Simulation summary

With r2SCAN meta-GGA, we obtain for La₂AgAu in P2₁/m, No. 11 a resistivity times mean free path along worst axis of 31.7 ×10⁻¹⁶ Ω m².

With r2SCAN meta-GGA, we obtain for LaCo₂Al in P6₃/mmc, No. 194 a reflectance (450 nm) of 45 %, a reflectance (550 nm) of 52 %, a reflectance (633 nm) of 61 % and a reflectance (650 nm) of 62 %.

With r2SCAN+rVV10, we obtain for WMo₃Se₂S₆ in P3m1, No. 156 an electrons per atom (filled shells, W 5d) of 4.9, an electrons per atom (filled shells, Mo 4d) of 5.2, a band centre from the valence band top (filled shells, Mo 4d) of -3.48 eV, an electrons per atom (filled shells, Se 4p) of 4.2, a band centre from the valence band top (filled shells, Se 4p) of -3.38 eV and an electrons per atom (filled shells, S 3p) of 4.3.

Calculations on C₁₂H₁₃NO₄S in P1̄, No. 2 with r2SCAN+rVV10 yield a hole mass (at 2° from [110]) of 2.4 m_e and a hole mass (at 21° from [1−10]) of 9.3 m_e.

Calculations on Ca2Mo3O8 in P-1 with r2SCAN+U yield a volume of 13.4 Å³ per atom.

With r2SCAN meta-GGA, we obtain for Ni₁₂As₅ in I4/m, No. 87 a colour CIELAB (L*) of 76, a colour CIELAB (a*) of 1, a colour CIELAB (b*) of 9 and a colour CIELAB (C*) of 9.

With HSE06 hybrid DFT, we obtain for ZnScAlS₄ in Imma, No. 74 a theoretical least direct gap of 2.12 eV and a theoretical band gap with spin-orbit coupling of 2.11 eV.

Calculations on K₂BaPbBi₂ in Pmc2₁, No. 26 with HSE06 hybrid DFT yield a theoretical least direct gap of 0.67 eV and a theoretical band gap with spin-orbit coupling of 0.00 eV.

With r2SCAN meta-GGA, we obtain for TiMo₂B₂ in P4/mbm, No. 127 a volume of 11.2 Å³ per atom.

With r2SCAN meta-GGA, we obtain for La₂ZnPdO₆ in P2₁/c, No. 14 a mean Bader charge (La) of 2.17 e, a mean Bader charge (Zn) of 1.40 e, a mean Bader charge (Pd) of 1.42 e and a mean Bader charge (O) of -1.19 e.

Calculations on LaGeO3Cl in C2/m with r2SCAN shifted to the HSE06 gap yield a refractive index at long wavelengths of 1.87, an electronic permittivity of 3.51, a refractive index at 589 nm of 1.90, a birefringence at long wavelengths of 0.038, a birefringence at 589 nm of 0.041 and a Abbe number of 46.

Calculations on CaAg₂Bi₂ in Cmcm, No. 63 with HSE06 hybrid DFT yield a theoretical band gap with spin-orbit coupling of 0.00 eV.

Calculations on C₁₁H₁₂BrClN₂O₂ in P1̄, No. 2 with r2SCAN+rVV10 yield a field gradient Vzz (Br) of 73.1 ×10²¹ V/m², a field gradient's asymmetry (Br) of 0.11, a quadrupole coupling size (Br) of 546 MHz, a highest NQR line (Br) of 274 MHz, a field gradient Vzz (Cl) of -2.25 ×10²¹ V/m² and a field gradient's asymmetry (Cl) of 0.36.

Calculations on La2YAuTe5 in Cmc21 with r2SCAN+rVV10 yield a nearest neighbours (Au–Te) of 2.72 Å, a nearest neighbours (Y–Te) of 2.97 Å and a nearest neighbours (La–Te) of 3.24 Å.

With r2SCAN meta-GGA, we obtain for TiTa₃S₆ in P6₃22, No. 182 a plasma frequency of 0.67 eV, a rms Fermi velocity of 2.04 ×10⁵ m/s, a resistivity times mean free path of 325 ×10⁻¹⁶ Ω m², a lowest plasma frequency of 0.64 eV, a highest plasma frequency of 0.72 eV and a resistivity times mean free path along best axis of 285 ×10⁻¹⁶ Ω m².

Calculations on Sc₃RuSi₃ in Pnma, No. 62 with r2SCAN meta-GGA yield a plasma frequency of 1.90 eV, a rms Fermi velocity of 2.26 ×10⁵ m/s, a resistivity times mean free path of 33.9 ×10⁻¹⁶ Ω m², a lowest plasma frequency of 1.17 eV, a highest plasma frequency of 2.68 eV and a resistivity times mean free path along best axis of 19.5 ×10⁻¹⁶ Ω m².

With r2SCAN meta-GGA, we obtain for TiMnPt₂Ga₂ in P3̄m1, No. 164 a bulk modulus of 157 GPa.

With r2SCAN+rVV10, we obtain for Ba₂SbSe₃ in Immm, No. 71 a states at the Fermi level of 0.17 per eV per atom.

With r2SCAN meta-GGA, we obtain for Fe₂NiSi in I4/mmm, No. 139 a magnetisation of 1.34 T and a spin polarisation at Fermi level of -6 %. In the lab, Fe2NiSi (inverse Heusler, Hg2CuTi type, F-43m) shows a saturation moment per atom of 1.025 μB (SQUID magnetometry).

With r2SCAN+rVV10, we obtain for CsAgSnCl₆ in P312, No. 149 a formation energy of -1.37 eV per atom.

Calculations on Na2AgGdBr6 in C2 with r2SCAN+rVV10 yield a band centre from the valence band top (filled shells, Br 4p) of -2.16 eV.

Calculations on AgPdCl4 in P-1 with HSE06 hybrid DFT yield a theoretical band gap of 1.25 eV.

Calculations on C₁₀H₉Cl₂HgN₃ in P1̄, No. 2 with HSE06 hybrid DFT yield a theoretical band gap of 3.46 eV.

With r2SCAN meta-GGA, we obtain for HfCoPt₆ in P4/mmm, No. 123 a magnetisation of 0.30 T and a spin polarisation at Fermi level of -9 %.